We ran PBEsol on Fe3Co2Ni (P-3m1) (+1.5% biaxial strain in the (0001) plane) and found that its cell parameter a is 4.016 angstrom, its c-axis length is 4.804 angstrom, its crystal density is 8.518 g/cm³, its ⟨d_NN⟩ is 2.400 angstrom, its shortest Ni nearest-neighbour distance is 2.402 angstrom and its distance from Ni to its farthest first-shell neighbor is 2.461 angstrom. We ran PBE+U on NaFeP3O9 (P-6c2) and found that its cell parameter a is 6.600 angstrom and its c-axis length is 9.773 angstrom. When CsInO2 (P63/mmc) (under 8 GPa pressure) is calculated with PBEsol, the cell parameter a is 3.343 angstrom, the c-axis length is 12.85 angstrom, the crystal density is 7.469 g/cm³, the ⟨d_NN⟩ is 2.380 angstrom, the shortest Cs nearest-neighbour distance is 2.869 angstrom and the distance from Cs to its farthest first-shell neighbor is 2.869 angstrom. We ran LDA on AgGaOTe (R3m) (under 2 GPa pressure) and found that its cell parameter a is 3.083 angstrom, its c-axis length is 24.97 angstrom, its crystal density is 7.786 g/cm³, its ⟨d_NN⟩ is 2.490 angstrom, its shortest Ag nearest-neighbour distance is 3.083 angstrom and its distance from Ag to its farthest first-shell neighbor is 3.166 angstrom. We ran PBE+U on V3Mn3Tl4O12 (F222) and found that its cell parameter a is 6.510 angstrom, its cell length b is 9.847 angstrom and its c-axis length is 19.22 angstrom. We ran PBE on ScTaV4 (F-43m) and found that its cell parameter a is 7.249 angstrom, its crystal density is 7.492 g/cm³ and its ⟨d_NN⟩ is 2.706 angstrom. Experiment gives HAlO2 (Pmn21) a = 2.83 Å (single crystal, 295 K, single-crystal X-ray diffraction, on the paper's own axes) and a density of 3.533 g/cm³ (δ). We ran PBE on HAlO2 (Pmn21) and found that its cell parameter a is 2.863 angstrom, its cell length b is 4.267 angstrom, its c-axis length is 4.772 angstrom, its crystal density is 3.418 g/cm³ and its ⟨d_NN⟩ is 1.370 angstrom. We ran PBE on TaW2 (Fmmm) (+1.5% [010] uniaxial strain) and found that its cell parameter a is 3.202 angstrom, its cell length b is 4.650 angstrom, its c-axis length is 13.56 angstrom, its crystal density is 18.05 g/cm³, its ⟨d_NN⟩ is 2.743 angstrom and its shortest Ta nearest-neighbour distance is 2.796 angstrom. Measurements on NaGd3GeS7 (P63) find a = 9.865, c = 5.801 Å (hexagonal, single crystal). We ran PBE+U on NaGd3GeS7 (P63) and found that its cell parameter a is 10.07 angstrom and its c-axis length is 5.878 angstrom. When SiGe (Cm) is calculated with PBE, the cell parameter a is 17.26 angstrom, the cell length b is 3.965 angstrom, the c-axis length is 7.923 angstrom, the crystal density is 3.802 g/cm³, the ⟨d_NN⟩ is 2.405 angstrom and the cell angle beta (conventional cell) is 103.3 °. We ran PBE on PtNi3Si4 (P21) (+3% [001] uniaxial strain) and found that its cell parameter a is 5.268 angstrom, its cell length b is 5.697 angstrom, its c-axis length is 7.006 angstrom, its crystal density is 7.638 g/cm³, its ⟨d_NN⟩ is 2.325 angstrom and its shortest Si nearest-neighbour distance is 2.273 angstrom. When Sr2CaTi3O9 (P4/mmm) (at 1.5 GPa) is calculated with PBEsol, the cell parameter a is 3.869 angstrom, the c-axis length is 11.60 angstrom, the crystal density is 4.808 g/cm³, the ⟨d_NN⟩ is 2.088 angstrom, the shortest Sr nearest-neighbour distance is 2.736 angstrom and the distance from Sr to its farthest first-shell neighbor is 2.758 angstrom. When BaTiO2S (P4/mmm) is calculated with PBEsol, the cell parameter a is 4.088 angstrom, the c-axis length is 4.759 angstrom, the crystal density is 5.203 g/cm³ and the ⟨d_NN⟩ is 2.281 angstrom. We ran PBE on Cu2GaAlO4 (P2/m) (under 7.5 GPa pressure) and found that its cell parameter a is 5.028 angstrom, its cell length b is 2.893 angstrom, its c-axis length is 5.942 angstrom, its crystal density is 5.762 g/cm³ and its ⟨d_NN⟩ is 1.877 angstrom. We ran PBE on Ag11CuSn4 (Amm2) (biaxial ε_∥ = +1.6%, (001) plane) and found that its cell parameter a is 4.876 angstrom, its cell length b is 12.23 angstrom, its c-axis length is 10.33 angstrom, its crystal density is 9.305 g/cm³, its ⟨d_NN⟩ is 2.941 angstrom and its shortest Sn nearest-neighbour distance is 2.936 angstrom. When GaIn3Sb4 (Amm2) (+1.2% uniaxial strain along [010]) is calculated with PBEsol, the cell parameter a is 4.539 angstrom, the cell length b is 9.199 angstrom, the c-axis length is 12.76 angstrom, the crystal density is 5.618 g/cm³, the ⟨d_NN⟩ is 2.747 angstrom and the shortest Sb nearest-neighbour distance is 2.693 angstrom. We ran PBE+D3(BJ) on InB3N3Sb (Pmm2) (at 6 GPa) and found that its cell parameter a is 2.641 angstrom, its cell length b is 5.700 angstrom, its c-axis length is 8.002 angstrom, its crystal density is 4.287 g/cm³, its ⟨d_NN⟩ is 1.587 angstrom and its shortest In nearest-neighbour distance is 2.241 angstrom. When Nb3MoCo12 (P4/mmm) (biaxial ε_∥ = +2%, (001) plane) is calculated with PBE, the cell parameter a is 7.383 angstrom, the c-axis length is 3.550 angstrom, the crystal density is 9.284 g/cm³, the ⟨d_NN⟩ is 2.545 angstrom, the shortest Mo nearest-neighbour distance is 2.528 angstrom and the distance from Mo to its farthest first-shell neighbor is 2.574 angstrom. Experiment gives Bi2O3 (Pccn) a = 4.955, b = 12.73, c = 5.585 Å (293 K, diffraction, on the paper's own axes). Experiment gives unstrained Bi2O3 (monoclinic, P21/c) a density of 9200 kg/m³, or 9.2 g/cm³. When ε-bismuth oxide (Pccn) (biaxial ε_∥ = -0.5%, (100) plane) is calculated with PBEsol, the cell parameter a is 4.963 angstrom, the cell length b is 12.57 angstrom, the c-axis length is 5.567 angstrom, the crystal density is 8.907 g/cm³, the ⟨d_NN⟩ is 2.129 angstrom and the shortest Bi nearest-neighbour distance is 2.111 angstrom. When CaPbF4 (R-3m) (biaxial ε_∥ = -2%, (0001) plane) is calculated with PBEsol, the cell parameter a is 3.931 angstrom, the c-axis length is 20.07 angstrom, the crystal density is 5.999 g/cm³, the ⟨d_NN⟩ is 2.383 angstrom, the shortest Ca nearest-neighbour distance is 2.346 angstrom and the distance from Ca to its farthest first-shell neighbor is 2.390 angstrom. When ZrTi3Si4 (Pm) is calculated with PBEsol, the cell parameter a is 5.055 angstrom, the cell length b is 3.660 angstrom, the c-axis length is 6.595 angstrom, the crystal density is 4.725 g/cm³, the ⟨d_NN⟩ is 2.497 angstrom and the cell angle beta (conventional cell) is 90.66 °. When Tl4Ga4S3Se5 (P3m1) (biaxial ε_∥ = -2%, (0001) plane) is calculated with PBE+D3(BJ), the cell parameter a is 3.800 angstrom, the c-axis length is 32.71 angstrom, the crystal density is 6.444 g/cm³, the ⟨d_NN⟩ is 2.540 angstrom, the shortest Se nearest-neighbour distance is 2.490 angstrom and the distance from Se to its farthest first-shell neighbor is 2.669 angstrom. We ran PBEsol on SnSb2O6 (R3) (80% unlike-species pairs, R3 ordering) and found that its cell parameter a is 5.642 angstrom, its c-axis length is 14.73 angstrom, its crystal density is 5.622 g/cm³ and its ⟨d_NN⟩ is 2.039 angstrom. Experimentally, ErCr4Al8 (I4/mmm) has a = 8.901, c = 5.123 Å (CeMn4Al8 type). We ran PBE on ErCr4Al8 (I4/mmm) and found that its cell parameter a is 8.909 angstrom and its c-axis length is 5.050 angstrom.